ordered BeAs0.5P3.5 [P1, No. 1] was studied in TM, where its volume equals 17.0 Å³/atom.
SrCaMgBiSb [Cmc21, No. 36] was studied in PET-OMAD-S (machine-learned potential), where its shear modulus (Hill average) equals 23.33 GPa, its Young's modulus (Hill average) equals 56.83 GPa, its Poisson's ratio (Hill average) equals 0.218, its longitudinal speed of sound in a polycrystal equals 3.544 km/s, its transverse speed of sound in a polycrystal equals 2.129 km/s and its elastic Debye temperature equals 222.8 K.
Measurements on ZrRh3 (Pm-3m) find a volume of 15.06 Å³/atom (diffraction). Within r2SCAN, L12 ZrRh3 is found to have a volume of 15.2 Å³/atom.
ordered Ba0.5Sr0.5PbO3 [Imm2, No. 44] was studied in HISS, where its volume equals 14.7 Å³/atom.
Within HISS, the Ti-Pt-Ni-Al compound Ti2PtNiAl2 [P-6m2, No. 187] is found to have a calculated band gap of 0.00 eV.
ordered Sc0.8Al0.2N [I4/m, No. 87] was studied in r2SCAN, where its density equals 4.220 g/cm³, its mean distance to the nearest neighbour equals 2.162 Å, its lattice constant a equals 6.988 Å, its lattice constant c equals 4.461 Å and its mean distance from the Al site to its 6 nearest neighbours equals 2.163 Å.
Within rVV10, GeSeS [P2/m, No. 10] is found to have a volume of 22.1 Å³/atom.
Mg3CdO4 [C2/m] was studied in TM, where its volume equals 10.4 Å³/atom.
ordered Ta0.5Nb0.5Ru2Cu [I4/mmm, No. 139] was studied in SevenNet-0 (machine-learned potential) (remark: without LO-TO splitting), where its highest zone-center phonon equals 229 cm-1.
NbMo2Se2Te4 [P3m1, No. 156] was studied in vdW-DF3-opt1, where its volume equals 24.7 Å³/atom.
the zirconium platinum sulfide ZrPt3S8 [P-3m1, No. 164] was studied in r2SCAN+rVV10, where its formation energy equals -0.85 eV/atom.
Within HSE06, ordered SrAg4Zn0.5Hg0.5 [P-6m2, No. 187] is found to have a density of states within about 0.4 eV of the Fermi level of 0.323 states/eV per atom.
Within HSE06, the Zr-Ti-Zn-In compound ZrTiZnIn [P4mm, No. 99] is found to have a density of states within about 0.2 eV of the Fermi level of 0.807 states/eV per atom and a mean Fermi velocity of 2.914 10⁵ m/s.
Within PBEsol, the Ti-Ir-Ag compound Ti4IrAg [P4/mmm, No. 123] is found to have a resistivity times mean free path, ρλ (in the basal plane) of 13.86 10⁻¹⁶ Ω m², a resistivity times mean free path, ρλ (along c) of 22.45 10⁻¹⁶ Ω m², a Poisson's ratio (Hill average) of 0.293, a longitudinal speed of sound in a polycrystal of 5.401 km/s, a transverse speed of sound in a polycrystal of 2.920 km/s and an elastic Debye temperature of 385.9 K.
Within r2SCAN, the Zr-Ti-Ni compound ZrTiNi [P4/nmm, No. 129] (keeping the ZrTiPd lattice) (remark: without LO-TO splitting) is found to have a highest zone-center phonon of 259 cm-1.
the barium calcium beryllium nitride BaCaBeN2 [Cmcm, No. 63] was studied in PBEsol, where its hole mass (harmonic mean over directions) equals 0.651 m_e and its highest zone-centre vibration of the computed cell equals 1212 cm⁻¹.
Within HSE12s, the zirconium zinc nitride Zr2ZnN [R-3m, No. 166] is found to have a calculated band gap of 0.00 eV.
As measured, WN (hexagonal, P-6m2) has a density of 15940 kg/m³. WN [P63mc] was studied in r2SCAN, where its lattice constant a equals 5.714 Å, its lattice constant c equals 5.735 Å, its density equals 16.21 g/cm³, its mean distance to the nearest neighbour equals 2.163 Å and its mean distance from W to its 6 nearest neighbours equals 2.190 Å.
Lu3ScSe3O4 [Amm2, No. 38] (keeping the Lu3ScS3O4 lattice) was studied in r2SCAN (remark: doubtful: the k-mesh, or the interpolation on it, may be too coarse), where its mean electronic relative permittivity equals 11.87.
the titanium zinc silicide TiZn2Si [P4/mmm, No. 123] was studied in PBEsol, where its density of states within about 0.2 eV of the Fermi level equals 0.298 states/eV per atom, its mean Fermi velocity equals 6.230 10⁵ m/s, its shear modulus (Hill average) equals 81.64 GPa, its Young's modulus (Hill average) equals 202.6 GPa, its elastic constant C11 equals 238.3 GPa and its elastic constant C12 equals 83.80 GPa.
In the lab, WO3 (P21/c) shows a formation enthalpy of -200.9 kcal/mol (298 K). the tungsten oxide WO3 [Pbcm, No. 57] was studied in r2SCAN, where its formation energy equals -2.31 eV/atom.
ZrPtS3Se [Cm, No. 8] was studied in r2SCAN, where its electron effective mass equals 0.48 m_e.
Within r2SCAN+D3(BJ)-ATM, LiZnPO4 [I-4, No. 82] is found to have a mean electronic relative permittivity of 2.595, a long-wavelength refractive index (mean over directions) of 1.611 and a birefringence (extraordinary less ordinary index) of 0.017.
Within r2SCAN, the Mn-Ir compound MnIr2 [Cmmm, No. 65] is found to have a volume of 13.9 Å³/atom.
ordered Cs0.5Rb0.5NaSe [P4mm, No. 99] was studied in TASK, where its electron effective mass equals 0.33 m_e.
Within PBEsol, Al6As5Sb [P-4m2] (at 2 GPa) (remark: without LO-TO splitting) is found to have a highest zone-center phonon of 386 cm-1.
Rb2HgSiSe4 [I-42m, No. 121] was studied in PBEsol (remark: doubtful), where its hole mass (harmonic mean over directions) equals 1.262 m_e.
VWIr2 [Cmmm] was studied in PBEsol, where its density of states within about 0.2 eV of the Fermi level equals 0.788 states/eV per atom, its mean Fermi velocity equals 4.831 10⁵ m/s, its shear modulus (Hill average) equals 169.4 GPa, its Young's modulus (Hill average) equals 434.5 GPa, its Drude plasma energy (mean over directions) equals 6.962 eV and its resistivity times mean free path, ρλ (mean over directions) equals 6.325 10⁻¹⁶ Ω m².
InGaAsP [P-4m2] (-1.5% uniaxial strain along [001]) was studied in HSE06 (remark: without LO-TO splitting), where its highest zone-center phonon equals 351 cm-1.
Cs2TiBr5I [I4mm] was studied in HSE06, where its volume equals 38.2 Å³/atom.
Within r2SCAN, the W-Rh compound WRh [P4/nmm, No. 129] (keeping the WAg lattice) is found to have a density of states within about 0.2 eV of the Fermi level of 0.999 states/eV per atom.
Within SevenNet-0 (machine-learned potential), Ba4CuAuO4Cl2 [C2/m] is found to have a volume of 26.2 Å³/atom.